Calculated properties

| Compound | Symmetry | Case | Method | Remark | Result | measured |
|---|---|---|---|---|---|---|
| Hf₂Mo₂C₃ | No. 160 | V_Mo[0] (6-fold site), 28-atom host supercell | DFT-PBEsol | - | electronic density of states near the Fermi level (within about 0.4 eV) 0.478 states/eV per atom | - |
| SnSi5C6 | Cm | - | MACE-MPA-0 (machine-learned potential) | - | bulk elastic modulus 190 GPa | - |
| Nb₄Se₃S₅ | - | 2D sheet | rSCAN | - | work function Φ 6.04 eV | - |
| PdTa₂N₃Br₃ | No. 8 | - | r2SCAN+rVV10 | - | calculated electronic band gap 0.74 eV | - |
| wurtzite AlN | P63mc | neutral N vacancy, 36-atom cell, N-rich | PET-OMat-S (machine-learned potential) | - | energy of formation 4.57 eV | - |
| yttrium trichloride | No. 12 | - | r2SCAN+D3(BJ) | - | calculated electronic band gap 5.08 eV | - |
| hcp elemental ruthenium (101̄0) surface | No. 194 | d_slab = 9.3 Å | DFT (LDA) | - | mean nearest-neighbour distance 2.581 Å; geometric slab thickness excluding atomic radii 7.485 Å; minimum distance between any two atoms 2.566 Å | - |
| CdMnTe₂ | No. 31 | - | PBE+U | not the ground state | largest single-site spin moment (m_max) 4.557 Bohr magnetons | - |
| Zr₂Au | No. 139 | - | DFT-PBEsol | - | a 3.265 Å; lattice parameter c 11.54 Å; theoretical density 10.24 g/cm3; mean nearest-neighbour distance 2.954 Å; minimum distance between any two atoms 2.954 Å | a = 3.28, c = 11.6 Å (C11b) |
| Fe₄Te₃S₅ | No. 146 | - | DFT-PBEsol | doubtful: it includes the strain energy of another functional's geometry | energy relative to the composition-weighted average of FeTe₂ and FeS₂ in their Pa3̄ forms 117.3 meV atom⁻¹ | - |
| MgHfB₄ | No. 47 | Li_Mg, site fraction 1/4 | DFT-PBE | - | electronic density of states near the Fermi level (within about 0.4 eV) 0.225 states/eV per atom | - |
| In2SeS | P63mc | - | DFT-r2SCAN | doubtful: it includes the strain energy of another functional's geometry | formation enthalpy -0.69 eV/atom | - |
| fcc copper (001) surface | - | d_slab = 10.7 Å | DFT-PBEsol | - | electronic density of states near the Fermi level (within about 0.2 eV) 0.291 states/eV per atom | - |
| YSc₂InN₄ | No. 166 | - | DFT-PBEsol | - | bulk elastic modulus 192 GPa | - |
| TaNb2C3 | Immm | neutral C vacancy (site 1 of 2), 30-atom cell, from the pure elements | PET-OMat-S (machine-learned potential) | - | energy of formation 0.04 eV | - |
| MnP-type platinum monosilicide (010) surface | - | d_slab = 5.5 Å | DFT-PBE | - | electronic density of states near the Fermi level (within about 0.2 eV) 0.406 states/eV per atom | - |
| RuGeS | No. 31 | Al_Ge, site fraction 1/8 | DFT-PBE | - | total magnetization of the cell 0.916 Bohr magnetons; largest single-site spin moment (m_max) 0.154 Bohr magnetons | - |
| alpha-anhydrous cadmium sulfate | - | Ag_Cd, site fraction 1/4 | PBE+D3 | doubtful | total magnetization of the cell 0.333 Bohr magnetons; largest single-site spin moment (m_max) 0.164 Bohr magnetons | - |
| clinopyroxene MgGeO3 | C2/c | (001) surface, 7.7 Å film | HSE06@PBE | - | calculated electronic band gap 3.52 eV | bulk MgGeO3 (Pbca): optical gap 5.68 eV (polycrystal, 295 K, diffuse reflectance) |
| TaTi5C4Si2 | P3m1 | Ga substituting for Si (12-fold site), 25% Ga | DFT-PBE | - | electronic density of states near the Fermi level (within about 0.4 eV) 0.315 states/eV per atom | - |
| manganite (HMnO₂) | - | N_O (3-fold site), site fraction 1/16 | r2SCAN+rVV10 | - | calculated width of the largest electronic gap close to EF 0.633 eV; calculated gap between the highest occupied and lowest unoccupied levels 0.633 eV | - |
| Al₃P₂As (112̄0) surface | No. 156 | d_slab = 3.9 Å | DFT-PBEsol | - | electron affinity (EA) 3.84 eV | - |
| Hf₃TiC₄ | No. 65 | Nb_Hf (site 2 of 2), 8.33% Nb-doped | PW91 | - | electronic density of states near the Fermi level (within about 0.4 eV) 0.166 states/eV per atom | - |
| AgAu | No. 123 | - | DFT-PBEsol | - | bulk elastic modulus 147 GPa | - |
| CdBeSeTe (112̄0) surface | No. 156 | d_slab = 8.3 Å | PBE0@PBE | - | calculated electronic band gap 3.27 eV | - |
| strontium titanium trioxide | No. 160 | - | DFT-PBE | - | a 5.581 Å; lattice parameter c 6.859 Å; theoretical density 4.939 g/cm3; mean nearest-neighbour distance 2.059 Å; mean Sr–neighbor distance (12 nearest neighbors) 2.796 Å | SrTiO3 (Pm-3m): density 5.13 g/cm³ (synthetic) |
| HgZnS₂ (112̄0) surface | No. 156 | d_slab = 3.9 Å | DFT-PBEsol | - | electron affinity (EA) 3.88 eV | - |
| CoPtCu | No. 156 | - | EAM (force field) | - | bulk elastic modulus 169 GPa | - |
| CoNiSi2 | Pmc21 | - | SevenNet-l3i5 (machine-learned potential) | - | formation enthalpy -0.54 eV/atom | - |
| Li₂TaNbO₆ | No. 146 | V_Nb[0], 40-site supercell, all Δμ = 0 relative to the elemental phases | DFT-PBEsol | - | energy of formation 17.89 eV | - |
| Ge₄SnSiN₈ | No. 1 | Si_Ge[0] (site 3 of 4), 28-atom host supercell | HSE06@PBE | - | calculated width of the largest electronic gap close to EF 2.745 eV; calculated gap between the highest occupied and lowest unoccupied levels 2.745 eV | - |
| cobalt(II) metavanadate | No. 12 | Co_V[0], 27-site supercell, all Δμ = 0 relative to the elemental phases | DFT-PBEsol | - | energy of formation 5.61 eV | - |